PBEsol gives yttrium oxyselenide [#164] (at the lattice parameters of La<sub>2</sub>O<sub>2</sub>Se) a static dielectric constant of 25.2. PBEsol gives FePrS3 [Pm-3m] a total magnetic moment per atom of 0.93 μB per atom. LDA predicts that tetragonal KMnO2 [I-4, No. 82] (same cell size and shape as KCoO2) has a calculated VBM–CBM gap of 0.00 eV. WC gives LuNi5 [P6/mmm] (-1.2% biaxial strain in the (11-20) plane) a total magnetic moment per atom of 0.24 μB per atom. GW (G₀W₀@PBE) gives titanium dioxide-II [#60] ([001] axis strained uniaxially by +1.6%) a calculated direct band gap of 3.955 eV. Experimentally, unstrained TiO2 (anatase, I41/amd) has a smallest direct gap of 3.98 eV (experiment quoted from earlier work). PBEsol gives InGa3N4 [P63mc] (+3.38% shear strain between [1-100] and [0001]) a calculated direct band gap of 1.066 eV. Experimentally, InGa3N4 (alloy, P63mc) has a band gap of 2.55 eV (film, 105 nm, 295 K, optical transmission). PBE+D3(BJ) predicts that CdZnSe<sub>2</sub> [#160] (+3% (0001) biaxial strain) (remark: doubtful: it includes the strain energy of another functional's geometry) has an energy relative to the unstrained structure of 11.16 meV per atom. rev-vdW-DF2 gives GeSiCSn [R3m] a formation energy of 0.20 eV atom⁻¹. PBEsol predicts that gamma′-Fe<sub>3</sub>PdN has a bulk modulus B of 216 GPa. rev-vdW-DF2 gives h-boron nitride [#194] (+3% (0001) biaxial strain) an energy relative to the unstrained structure of 49.74 meV per atom and a mean in-plane stress (negative in compression) of 27.96 GPa. MACE-MPA-0 (machine-learned potential) predicts that Cd<sub>3</sub>SSe<sub>2</sub> [#164] has a bulk modulus B of 61 GPa. PBEsol predicts that β1-Cu<sub>3</sub>Al has a formation energy of -0.18 eV atom⁻¹. When Cu3Al (phase not stated) is measured, the formation enthalpy is -16.8 kcal/mol (298 K). PET-OMat-S (machine-learned potential) predicts that TiWCo<sub>2</sub> [#123] has a single-crystal elastic constant C44 of 78.57 GPa, a polycrystalline Poisson's ratio ν (Hill average) of 0.379, a polycrystalline longitudinal sound velocity of 5.086 km s⁻¹, a transverse wave speed c<sub>T</sub> in a polycrystalline solid of 2.248 km s⁻¹ and a Debye temperature (elastic) of 320.7 K. r2SCAN gives Cs2HfTiBr6 [P-3m1] a total magnetic moment per atom of 0.21 μB per atom. HSE06@PBE predicts that Ge5STe4 [Cm] (-1.2% biaxial strain in the (001) plane) has a calculated direct band gap of 0.962 eV. GW (G₀W₀@PBEsol) gives A-type Y2O3 [P-3m1] (+2% biaxial strain in the (11-20) plane) a calculated VBM–CBM gap of 5.88 eV. When unstrained Y2O3 (Ia-3) is measured, the band gap is 5.6 eV (approximate).